When ScZnInO4 [R3m] is calculated with MACE-MPA-0 (machine-learned potential), the elastic stiffness constant C44 is 52.47 GPa, the Poisson's ratio (Voigt–Reuss–Hill average) is 0.341, the polycrystalline longitudinal elastic wave velocity v_l is 6.189 km s⁻¹, the polycrystalline transverse sound velocity is 3.042 km s⁻¹ and the Θ_D (elastic) is 430.2 K.
We ran SevenNet-0 (machine-learned potential) on BaSrIrO4 [I4mm] and found that its elastic stiffness constant C44 is 35.16 GPa, its Poisson's ratio (Voigt–Reuss–Hill average) is 0.348, its polycrystalline longitudinal elastic wave velocity v_l is 4.566 km s⁻¹, its polycrystalline transverse sound velocity is 2.204 km s⁻¹ and its Θ_D (elastic) is 298.3 K.
We ran PET-OMat-S (machine-learned potential) on SrMnAsBi [I4/mmm] and found that its elastic stiffness constant C44 is 15.54 GPa, its Poisson's ratio (Voigt–Reuss–Hill average) is 0.047, its polycrystalline longitudinal elastic wave velocity v_l is 2.596 km s⁻¹, its polycrystalline transverse sound velocity is 1.790 km s⁻¹ and its Θ_D (elastic) is 193.1 K.
We ran PET-OMAD-S (machine-learned potential) on SnZnSeTe [R3m] and found that its elastic stiffness constant C44 is 20.97 GPa, its Poisson's ratio (Voigt–Reuss–Hill average) is 0.324, its polycrystalline longitudinal elastic wave velocity v_l is 3.351 km s⁻¹, its polycrystalline transverse sound velocity is 1.711 km s⁻¹ and its Θ_D (elastic) is 197.1 K.
We ran GFN1-xTB (tight binding) on indium aluminum phosphide (InAlP₂) [P3m1] and found that its elastic stiffness constant C44 is 22.49 GPa.
When hafnium niobium titanium carbide (HfNb₂TiC₄) [R3m] is calculated with PET-OMat-S (machine-learned potential), the elastic stiffness constant C44 is 186.5 GPa, the Poisson's ratio (Voigt–Reuss–Hill average) is 0.232, the polycrystalline longitudinal elastic wave velocity v_l is 7.593 km s⁻¹, the polycrystalline transverse sound velocity is 4.484 km s⁻¹ and the Θ_D (elastic) is 657.4 K.
When GeSSe [P3m1] is calculated with optB88-vdW, the elastic stiffness constant C44 is 9.07 GPa.
When niobium gold copper silicide (Nb₂AuCuSi₄) [P4̄m2] is calculated with PET-MAD-S 1.6 (machine-learned potential), the elastic stiffness constant C44 is 83.75 GPa.
When scandium niobium carbide (ScNbC₂) [R3̄m] is calculated with PET-OMat-S (machine-learned potential), the elastic stiffness constant C44 is 165.2 GPa.
We ran MACE-MPA-0 (machine-learned potential) on vanadium tantalum carbide (V₄TaC₅) [I4/mmm] and found that its elastic stiffness constant C44 is 148.6 GPa, its Poisson's ratio (Voigt–Reuss–Hill average) is 0.249, its polycrystalline longitudinal elastic wave velocity v_l is 8.661 km s⁻¹, its polycrystalline transverse sound velocity is 5.004 km s⁻¹ and its Θ_D (elastic) is 780.1 K.
When TlAlPAs [P3m1] is calculated with GGA-PBEsol, the elastic stiffness constant C44 is 23.79 GPa, the Poisson's ratio (Voigt–Reuss–Hill average) is 0.298, the polycrystalline longitudinal elastic wave velocity v_l is 4.238 km s⁻¹, the polycrystalline transverse sound velocity is 2.273 km s⁻¹ and the Θ_D (elastic) is 259.1 K.
When yttrium scandium aluminum nitride (Y₂ScAlN₄) [R3m] is calculated with PET-MAD-S 1.6 (machine-learned potential), the elastic stiffness constant C44 is 122.4 GPa, the Poisson's ratio (Voigt–Reuss–Hill average) is 0.249, the polycrystalline longitudinal elastic wave velocity v_l is 7.791 km s⁻¹, the polycrystalline transverse sound velocity is 4.505 km s⁻¹ and the Θ_D (elastic) is 646.5 K.
When copper cadmium zinc oxide (CuCdZn₄O₆) [R3] is calculated with CHGNet 0.3.0 (machine-learned potential), the elastic stiffness constant C44 is 19.22 GPa, the Poisson's ratio (Voigt–Reuss–Hill average) is 0.394, the polycrystalline longitudinal elastic wave velocity v_l is 4.931 km s⁻¹, the polycrystalline transverse sound velocity is 2.059 km s⁻¹ and the Θ_D (elastic) is 294.6 K.
When potassium gadolinium molybdenum oxide (KGdMo₂O₆) [P4/mmm] is calculated with PET-OMat-S (machine-learned potential), the elastic stiffness constant C44 is 52.01 GPa.
When Mg₃S₂Se [P3m1] (at p = 3 GPa) is calculated with PET-OMat-S (machine-learned potential), the elastic stiffness constant C44 is 13.62 GPa, the Poisson's ratio (Voigt–Reuss–Hill average) is 0.382, the polycrystalline longitudinal elastic wave velocity v_l is 5.711 km s⁻¹, the polycrystalline transverse sound velocity is 2.497 km s⁻¹ and the Θ_D (elastic) is 294.9 K.
When palladium is calculated with GGA-PBEsol, the elastic stiffness constant C44 is 77.40 GPa, the Poisson's ratio (Voigt–Reuss–Hill average) is 0.383, the polycrystalline longitudinal elastic wave velocity v_l is 4.785 km s⁻¹, the polycrystalline transverse sound velocity is 2.087 km s⁻¹ and the Θ_D (elastic) is 287.2 K. In experiments on it, the C44 is 71.37 GPa (single crystal, 293 K, ultrasonic), the Poisson's ratio is 0.39 (polycrystal, 295 K), the longitudinal speed of sound is 4540 m/s (fcc, 293 K), the transverse speed of sound is 1900 m/s, or 1.9 km/s (fcc) and the Debye temperature is 274 K (bulk value).